TiNbCN (R3m), (11-20) surface, 7.7 Å film by PET-MAD-S 1.6 (machine-learned potential) -> surface energy γ 3.2 J m-2
Bi3SbSe3Te3 (Pm), isolated sheet, 1 layer by HSE06 -> theoretical minimum direct band gap 1.262 eV
MgZn2O3 (Imm2), (010) surface, 4.8 Å film by HSE06@PBE -> theoretical band gap 3.6 eV; vs measured: MgZn2O3 (alloy, P63mc): band gap 3.99 eV (film, optical transmission)
Hf3MoW2N6 (P-62m) by r2SCAN -> ΔH_f -1.0 eV/atom
boron nitride (BN) (I-4m2), substitutional S on the N site (S_{N}), under -2% of biaxial strain in the (001) plane, 1 in 16 by PBE -> a-axis length 2.511 Å, c 3.759 Å, average bond length at the dopant site (4 nearest neighbors) 1.787 Å, ΔV_atom/V_atom 2.827 %
VMnB4 (Pmmm), neutral Mn vacancy, 24-atom cell, from the pure elements by PBE -> formation enthalpy 1.0 eV
willemite-II silicon nitride (I-43d), substitutional O on the N site (O_{N}), 1 in 16 by PBE -> theoretical maximum gap around the Fermi energy 3.570 eV, theoretical E_gap (HOMO-LUMO) 0.000 eV; vs measured: undoped Si3N4 (amorphous): band gap 5.0 eV (stoichiometric)
ordered Zr0.5Ti0.5Si2(010) (Amm2), 5.4 Å film by PBEsol -> average nearest-neighbor distance ⟨d_NN⟩ 2.506 Å, slab thickness d between the centres of the outermost atoms 3.872 Å, shortest interatomic distance 2.381 Å
HfSSe (C2/m), sheet, 3 layers by r2SCAN+D3(BJ) -> directionally averaged hole effective mass (harmonic mean) 0.207 mₑ
half-Heusler MnPtSb, neutral Pt monovacancy (V_{Pt}), 24-atom cell by WC -> electronic density of states near the Fermi level (within about 0.4 eV) 0.343 states/eV per atom, spin polarization near E_F 49.40 %, total spin moment per cell 32.63 μ_B, largest local magnetic moment (spin contribution) 4.023 μ_B
ordered In0.5Ga0.5Sb (Cm) by PBEsol -> a-axis length 6.311 Å, cell parameter along the b axis 5.724 Å, c 6.266 Å, crystal density 7.170 g cm⁻³, average nearest-neighbor distance ⟨d_NN⟩ 2.843 Å, β (conventional cell) 118.8 °
Sb2Se3 (Pnma), sheet, 3 layers by r2SCAN+D3(BJ) -> valence band maximum below the vacuum level 5.1 eV; vs measured: Sb2Se3 (orthorhombic, Pbnm setting, Pnma): ionisation energy 5.13 eV ((100) face, XPS valence band edge and secondary electron cut-off)
Sc4Se3Te3 (P2/m), sheet, 2 layers by PBE+D3(BJ) -> valence band maximum below the vacuum level 5.4 eV
ordered PbS0.8Se0.2 (C2/m), neutral S monovacancy (V_{S}) (site 2 of 2), 30-atom cell, from the pure elements by PBEsol -> formation enthalpy 2.1 eV
Hf3C2N (Immm), (001) surface, 4.9 Å film by PBE -> electron work function 3.3 eV
In4AlP3As2 (Cm), neutral In-on-As antisite (site 2 of 2), 30-atom cell, from the pure elements by PBE (remark: doubtful: it includes the strain energy of another functional's geometry) -> formation enthalpy 2.3 eV
VTaC2 (P4/mmm), (110) surface, 8.7 Å film by r2SCAN -> electron work function 3.8 eV
ordered Si1.5Sn0.5C (P3m1) by rev-vdW-DF2 -> electronic density of states near the Fermi level (within about 0.2 eV) 0.056 states/eV per atom
theta-aluminium oxide, substitutional Cl on the O site (Cl_{O}) (site 2 of 3), 1 in 18 by MACE-MPA-0 (machine-learned potential) -> energy of substitution 5.5 eV
B3PAsSb (P3m1) by LDA -> theoretical minimum direct band gap 1.546 eV
ordered GaTe0.5Se0.25S0.25 (P3m1), neutral Te monovacancy (V_{Te}) (site 1 of 2), 32-atom cell, from the pure elements by PBEsol+D3(BJ) (remark: doubtful: it includes the strain energy of another functional's geometry) -> formation enthalpy 2.3 eV
TiBrCl(100) (P4/nmm), 4.6 Å film by PBE -> surface energy γ 0.1 J m-2
W2TiVO8 (Cmmm) by MACE-MPA-0 (machine-learned potential) (remark: doubtful: it relaxed to a cell whose proportions differ from the given one's by over 8%) -> lowest zone-center optical phonon frequency (negative if imaginary) -300.9 cm⁻¹
aluminum orthovanadate (AlVO4) (I-4m2), (100)-oriented surface, 3.7 Å film by PBE -> theoretical minimum direct band gap 2.858 eV
Mo2Pt3Pd (Pmm2) by PBE (remark: doubtful: it includes the strain energy of another functional's geometry) -> ΔH_f -0.3 eV/atom
gamma-gallium(II) selenide, isolated sheet, 1 layer by PBE+D3(BJ) -> average nearest-neighbor distance ⟨d_NN⟩ 2.462 Å, thickness excluding van der Waals radii 4.811 Å, a-axis length 3.770 Å
beta-digallium triselenide(010) (Cc), 11.7 Å film by MACE-MPA-0 (machine-learned potential) -> surface energy γ 0.3 J m-2
ordered Cd0.5Hg0.5Se0.5Te0.5(11-20) (P3m1), 6.6 Å film by LDA -> surface energy γ 0.3 J m-2
yttrium niobate (YNbO4) (P2/c), (010)-oriented surface, 10.8 Å film by PBE0@PBE -> CBM depth below vacuum 2.7 eV
SnSi3CGe3 (Pmm2), neutral Si-on-Sn antisite (Si_{Sn}), 32-atom cell by PBEsol -> electronic density of states near the Fermi level (within about 0.4 eV) 0.167 states/eV per atom
wurtzite AlN (P63mc), (10-10) surface, 5.4 Å film by HSE06@PBE -> theoretical minimum direct band gap 3.822 eV; vs measured: bulk AlN (2H, P63mc): band gap 6.2 eV (300 K)
GaAl6BP8 (P-42m), neutral Al monovacancy (V_{Al}) (site 2 of 3), 32-atom cell, from the pure elements by MACE-MPA-0 (machine-learned potential) -> formation enthalpy 3.3 eV